- B2 rhodium aluminide (space group Pm-3m), at 1.5 GPa: PBEsol electronic density of states near the Fermi level (within about 0.2 eV) 0.273 states/eV per atom, average band velocity magnitude at E_F 5.106 10⁵ m/s, polycrystalline shear modulus in the Voigt-Reuss-Hill approximation 103.0 GPa, VRH Young's modulus 267.4 GPa, C11 325.0 GPa, C12 167.7 GPa
- hcp rhenium, -1.2% biaxial strain in the (0001) plane: PBEsol electronic density of states near the Fermi level (within about 0.2 eV) 0.743 states/eV per atom, average band velocity magnitude at E_F 5.587 10⁵ m/s, Drude plasma energy ħω_p averaged over directions 8.000 eV, basal-plane Drude plasma energy ħω_p 7.357 eV, Drude plasma energy ħω_p along the c axis 9.151 eV, product of resistivity and electron mean free path, averaged over directions 5.709 10⁻¹⁶ Ω m²
- CsCl-type cobalt aluminide, at 5 GPa: PBEsol electronic density of states near the Fermi level (within about 0.2 eV) 0.398 states/eV per atom, average band velocity magnitude at E_F 3.316 10⁵ m/s, Drude plasma energy ħω_p averaged over directions 4.084 eV, product of resistivity and electron mean free path, averaged over directions 16.97 10⁻¹⁶ Ω m²
- antiperovskite Ti3InC (space group Pm-3m), on the lattice of Ti3AlC: PBEsol electronic density of states near the Fermi level (within about 0.2 eV) 0.641 states/eV per atom, Drude plasma energy ħω_p averaged over directions 2.927 eV, product of resistivity and electron mean free path, averaged over directions 15.63 10⁻¹⁶ Ω m²
- Nb4Ru2CN (space group P-3m1): r2SCAN electronic density of states near the Fermi level (within about 0.2 eV) 0.663 states/eV per atom, polycrystalline shear modulus in the Voigt-Reuss-Hill approximation 81.59 GPa, VRH Young's modulus 221.2 GPa, C11 382.1 GPa, C12 197.8 GPa, C13 170.4 GPa
- hexagonal rhenium diboride (space group P6_3/mmc): r2SCAN electronic density of states near the Fermi level (within about 0.2 eV) 0.198 states/eV per atom
- epsilon-TiH2 (space group I4/mmm): PBEsol electronic density of states near the Fermi level (within about 0.2 eV) 0.381 states/eV per atom, polycrystalline shear modulus in the Voigt-Reuss-Hill approximation 25.81 GPa, VRH Young's modulus 73.24 GPa, C11 235.7 GPa, C12 110.9 GPa, C13 126.6 GPa
- Nb2CP (space group P63/mmc): r2SCAN electronic density of states near the Fermi level (within about 0.2 eV) 0.313 states/eV per atom
- SnAs (tin arsenide) (space group I4mm): LDA electronic density of states near the Fermi level (within about 0.2 eV) 0.255 states/eV per atom, average band velocity magnitude at E_F 13.78 10⁵ m/s
- white tin (tin): PBEsol electronic density of states near the Fermi level (within about 0.2 eV) 0.471 states/eV per atom, average band velocity magnitude at E_F 12.85 10⁵ m/s, energy difference ΔE relative to the diamond-type (A4) structure -30.49 meV per atom
- Al2TaRu3 (space group P4/mmm): r2SCAN electronic density of states near the Fermi level (within about 0.2 eV) 0.311 states/eV per atom, polycrystalline shear modulus in the Voigt-Reuss-Hill approximation 128.1 GPa, VRH Young's modulus 325.5 GPa, C11 442.0 GPa, C12 139.7 GPa, C13 137.8 GPa
- CaZn5 (space group P6/mmm): r2SCAN electronic density of states near the Fermi level (within about 0.2 eV) 0.310 states/eV per atom, Drude plasma energy ħω_p averaged over directions 6.349 eV, basal-plane Drude plasma energy ħω_p 6.017 eV, Drude plasma energy ħω_p along the c axis 6.965 eV, product of resistivity and electron mean free path, averaged over directions 11.82 10⁻¹⁶ Ω m², basal-plane ρλ 12.34 10⁻¹⁶ Ω m²
- rock-salt zirconium mononitride (space group Fm-3m), +1% uniaxial strain along [110]: PBEsol electronic density of states near the Fermi level (within about 0.2 eV) 0.327 states/eV per atom, average band velocity magnitude at E_F 10.26 10⁵ m/s, Drude plasma energy ħω_p averaged over directions 8.857 eV, product of resistivity and electron mean free path, averaged over directions 6.611 10⁻¹⁶ Ω m², energy relative to the unstrained structure 1.139 meV per atom, applied uniaxial stress (σ > 0 for tension) 3.210 GPa; vs experiment: ZrN (Fm-3m): plasma energy 8.08 eV (film, Drude-Lorentz fit to a published dielectric function)
- NaAlSi (space group P4/nmm): LDA electronic density of states near the Fermi level (within about 0.2 eV) 0.144 states/eV per atom
- IrAl3 (space group P6_3/mmc), -4.5% biaxial strain in the (0001) plane: WC electronic density of states near the Fermi level (within about 0.2 eV) 0.236 states/eV per atom
- NiAs-type titanium arsenide: LDA electronic density of states near the Fermi level (within about 0.2 eV) 0.805 states/eV per atom
- ScSe (scandium monoselenide) (space group Fm-3m), on the lattice of ScS: r2SCAN electronic density of states near the Fermi level (within about 0.2 eV) 0.482 states/eV per atom, average band velocity magnitude at E_F 7.833 10⁵ m/s, polycrystalline shear modulus in the Voigt-Reuss-Hill approximation 64.20 GPa, VRH Young's modulus 169.2 GPa, C11 377.7 GPa, C12 43.59 GPa
- rock-salt YS (space group Fm-3m), +2% uniaxial strain along [110]: WC electronic density of states near the Fermi level (within about 0.2 eV) 0.435 states/eV per atom, average band velocity magnitude at E_F 8.929 10⁵ m/s, Drude plasma energy ħω_p averaged over directions 6.899 eV, product of resistivity and electron mean free path, averaged over directions 9.885 10⁻¹⁶ Ω m²
- AuCd-type MoPt, +2.25% biaxial strain in the (010) plane: r2SCAN electronic density of states near the Fermi level (within about 0.2 eV) 0.617 states/eV per atom, average band velocity magnitude at E_F 4.393 10⁵ m/s, Drude plasma energy ħω_p averaged over directions 5.292 eV, product of resistivity and electron mean free path, averaged over directions 10.13 10⁻¹⁶ Ω m², energy relative to the unstrained structure 29.04 meV per atom, average in-plane stress (tensile positive) 13.21 GPa
- LaGeSi (space group P6_3/mmc): PBEsol electronic density of states near the Fermi level (within about 0.2 eV) 0.719 states/eV per atom, Drude plasma energy ħω_p averaged over directions 5.980 eV, basal-plane Drude plasma energy ħω_p 6.487 eV, Drude plasma energy ħω_p along the c axis 4.807 eV, product of resistivity and electron mean free path, averaged over directions 8.870 10⁻¹⁶ Ω m², basal-plane ρλ 7.761 10⁻¹⁶ Ω m²
- BaAl4 (space group I4/mmm): PBE electronic density of states near the Fermi level (within about 0.2 eV) 0.267 states/eV per atom
- NbRuNiAl (space group P4mm): PBE electronic density of states near the Fermi level (within about 0.2 eV) 0.858 states/eV per atom, average band velocity magnitude at E_F 3.434 10⁵ m/s
- Hf2CN (space group P4/mmm): PBE electronic density of states near the Fermi level (within about 0.2 eV) 0.216 states/eV per atom, average band velocity magnitude at E_F 9.109 10⁵ m/s
- Zr4CN3 (space group P4/mmm), on the lattice of Ti4CN3: PBEsol electronic density of states near the Fermi level (within about 0.2 eV) 0.260 states/eV per atom
- Ru2Al3 (space group I4/mmm), on the lattice of W2Al3: PBE+SOC electronic density of states near the Fermi level (within about 0.2 eV) 0.300 states/eV per atom
- BaCd2Sb2 (space group P-3m1): PBE (remark: doubtful) electronic density of states near the Fermi level (within about 0.2 eV) 0.043 states/eV per atom
- SrAl2Ge2 (space group P-3m1), on the lattice of CaAl2Ge2: r2SCAN electronic density of states near the Fermi level (within about 0.2 eV) 0.077 states/eV per atom
- LiSnP (space group P4/nmm): PBEsol electronic density of states near the Fermi level (within about 0.2 eV) 0.423 states/eV per atom
- LaAgPb2 (space group P4/nmm), on the lattice of LaAgSb2: PBEsol+SOC electronic density of states near the Fermi level (within about 0.2 eV) 0.618 states/eV per atom
- Zr2HfCN2 (space group I4/mmm), on the lattice of Ti2HfCN2: LDA electronic density of states near the Fermi level (within about 0.2 eV) 0.232 states/eV per atom
- Al2Ti (space group Immm): rVV10 electronic density of states near the Fermi level (within about 0.2 eV) 0.987 states/eV per atom, average band velocity magnitude at E_F 3.187 10⁵ m/s
- RuRhAgTi (space group F-43m): r2SCAN electronic density of states near the Fermi level (within about 0.2 eV) 1.255 states/eV per atom, average band velocity magnitude at E_F 2.377 10⁵ m/s